Simulation summary

Compound; Symmetry; Case; Theory; Remark; Result; expt.
LuAlHfO5; Amm2; -; optB88-vdW; -; V/N 13 Å3/atom; -
Co₃NiSiGe; Pm; biaxial ε_∥ = +1.5%, (010) plane; PET-OMat-S (machine-learned potential); -; "E_strained − E_unstrained 4.089 meV per atom; mean biaxial stress (tension positive) 3.748 GPa"; -
AuCu3-type LaBi₃; -; -; rSCAN; doubtful; mean Fermi velocity ⟨v_F⟩ 8.381 10⁵ m/s; -
delta-GaSe; P6₃mc; -; PBE+D3; -; ΔE_f -0.6 eV per atom; GaSe (phase not stated): formation enthalpy -158.99 kJ/mol, or -0.82391 eV/atom (298 K)
Cd6S5Se; P3m1; -; DFT (PBEsol); -; computed lowest direct band-gap energy E_dir 0.675 eV; -
CuPt-ordered GaAlAs2; R3m; -; DFT (PBEsol); -; "density ρ 4.495 g/cm3; average nearest-neighbor distance 2.454 Å; lattice parameter along the a axis 4.009 Å; c 19.63 Å; mean As-site bond distance (CN = 4) 2.455 Å"; -
MgIn₂HfO₆; P-3m1; -; DFT (PBEsol); -; V/N 13 Å3/atom; -
alpha-GeTe; R3m; -; r2SCAN+rVV10; -; "second-order elastic constant C33 40.73 GPa; second-order elastic constant C44 34.34 GPa; ν (Hill average) 0.193; longitudinal sound velocity v_l (polycrystalline) 3.503 km/s; isotropic aggregate V_S 2.161 km/s; elastic Debye temperature θ_D 236.2 K"; Poisson's ratio 0.27 (resonant ultrasound spectroscopy at room temperature), longitudinal speed of sound 2.98 km/s (polycrystal, 300 K, resonant ultrasound), transverse speed of sound 1.8 km/s (polycrystal, resonant ultrasound spectroscopy), Debye temperature 215.3 K (rhombohedral, ceramic, 300 K, from elastic constants, derived from ultrasonic sound velocities)
HfMo2ReS8; P3m1; -; PBE+D3(BJ); -; ΔE_f -0.9 eV per atom; -
CaCuOS; Pmmm; -; PBE+D3(BJ); -; mean Fermi velocity ⟨v_F⟩ 5.907 10⁵ m/s; -
C; Fd-3m; -1% biaxial strain in the (111) plane; AIREBO (force field); -; V/N 6 Å3/atom; unstrained C (Fd-3m): volume 5.67 Å³/atom (323 K, diffraction)
WMoSe₄; -; nanosheet; PET-MAD-S 1.6 (machine-learned potential); -; ΔE_f -0.6 eV per atom; -